DFT results

Calculations on trigonal TiSnPtSe6 (#149) (at 6 GPa) with B3LYP (remark: doubtful: the k-points may have missed a band edge, or a crossing of bands) yield a computed band gap of 0.5 eV.
With BLYP+D3(BJ), we obtain for cubic SrSnO3 (Pm-3m) (+3% biaxial strain in the (111) plane, other dimensions held) a computed band gap of 0.0 eV. In the lab, SrSnO3 (Pnma) shows an optical gap of 3.88 eV (298 K, direct allowed transition, undoped, UV-visible absorption).
With PBEsol, we obtain for Cu3Au-type Sc3In a volume of 22 Å³/atom. As measured, Sc3In (P63/mmc) has a volume of 23.13 Å³/atom (diffraction).
With PBEsol, we obtain for trigonal BaBe2ZnB2O6F2 (#147) a volume of 10 Å³/atom.
Calculations on elpasolite Cs2KGaF6 (+2% uniaxial strain along [001]) with r2SCAN yield an energy relative to the unstrained cell of 0.891 meV/atom and a uniaxial stress, positive in tension of 1.228 GPa.
Calculations on monoclinic YNbS4 (#15) with r2SCAN yield a mean electron effective mass of 0.43 m_e.
Calculations on tetragonal Ta2WGe2 (#127) (+3% biaxial strain in the (001) plane) with LDA (VWN) yield a computed band gap of 0.0 eV.
Calculations on PbSi6CGe6 (Cm) with r2SCAN yield a density of 4.794 g/cm³, a mean distance to the nearest neighbour of 2.287 Å, a lattice constant a of 16.80 Å, a lattice constant b of 3.849 Å, a lattice constant c of 9.527 Å and a β of the conventional cell of 112.1 °.
With PBEsol, we obtain for orthorhombic CaMg2S3 (#71) a volume of 19 Å³/atom.
With r2SCAN, we obtain for paramelaconite (Cu4O3) (-2.4% biaxial strain in the (110) plane, other dimensions held) (remark: doubtful: the average over energy may be far from the value at the Fermi level itself, and can even change the other way) a density of states within about 0.4 eV of the Fermi level of 0.147 states/eV per atom and a spin polarisation near the Fermi level of -6.27 %.
Calculations on AsO (C2/c) (at 3 GPa) with rev-vdW-DF2 yield a hole mass (harmonic mean over directions) of 0.558 m_e.
Calculations on tetragonal LiCd2AlSe4 (#82) with LDA yield a mean electron effective mass of 0.16 m_e.
With r2SCAN, we obtain for hexagonal TiPdS2 (#187) a volume of 18 Å³/atom.
With HSE06+BSE, we obtain for TlBiF6 (R-3) a binding energy of the lowest direct exciton of 1.361 eV and an energy of the lowest bright exciton of 1.624 eV.
Calculations on orthorhombic Ge2N2O (#44) with LDA yield a mean electron effective mass of 0.36 m_e.
Calculations on cubic BaCaRuBO6 (#216) with PBEsol (remark: not the ground state; doubtful) yield a formation energy of -1.8 eV/atom.
Calculations on trigonal In2Al4P5Sb (#156) with LDA (remark: doubtful: it includes the strain energy of another functional's geometry) yield a formation energy of -0.4 eV/atom.
With PBEsol, we obtain for monoclinic CoPtNi2Si4 (#6) (+2% uniaxial strain along [100]) a density of states within about 0.2 eV of the Fermi level of 0.270 states/eV per atom and a uniaxial stress, positive in tension of 2.606 GPa.
Calculations on Pd3In7 (Im-3m) (+2.4% uniaxial strain along [001], other dimensions held) with r2SCAN yield an energy relative to the unstrained cell of 5.276 meV/atom and a uniaxial stress, positive in tension of 3.258 GPa.
Calculations on Rh2Al3In3 (Pmc21) (at 4 GPa) with r2SCAN yield a volume of 18 Å³/atom.
With PBEsol, we obtain for rhombohedral HfTiNi2Si2 (#160) a bulk modulus of 169 GPa.
Calculations on monoclinic HSbSe2 (#12) with ωB97X yield a computed smallest direct gap of 5.907 eV and a median energy of the optical transitions of 8.714 eV.
Calculations on L12-ordered Au3Cu (+2% biaxial strain in the (110) plane) with r2SCAN+D3(BJ) yield a computed band gap of 0.0 eV. In experiments on unstrained Au3Cu (ordered L1_2, Pm-3m), the band gap is 0 eV (metallic, no gap).
With LDA, we obtain for trigonal Ni7Cu2 (#162) a computed band gap of 0.0 eV.
With rev-vdW-DF2, we obtain for monoclinic MnSnS4 (#10) (spins ferromagnetic) a volume of 20 Å³/atom.
With PBEsol, we obtain for cubic FePd7 (#225) (+0.75% biaxial strain in the (110) plane) a volume of 14 Å³/atom.
Calculations on triclinic C8H7ClO2Ru (#2) with rVV10 yield a shear modulus (Hill average) of 5.10 GPa, a Young's modulus (Hill average) of 13.18 GPa and a Poisson's ratio (Hill average) of 0.292.
With r2SCAN+D3(BJ), we obtain for CSe2 (P42/mnm) (at 6 GPa) (remark: doubtful) a lattice constant a of 4.869 Å and a lattice constant c of 5.467 Å.
With HSE06, we obtain for rhombohedral YRu (#166) (remark: without LO-TO splitting) a highest zone-center phonon frequency of 181 cm-1.
Calculations on orthorhombic PrLuSe3 (#63) with PBEsol yield a net magnetic moment of 0.4 μB/atom.
Calculations on cubic cobalt(III) fluoride (CoF3) (#221) with PBEsol+SOC yield a net magnetic moment of 0.7 μB/atom.
With PBEsol, we obtain for MoCoFe2 (P4/mmm) a volume of 11 Å³/atom.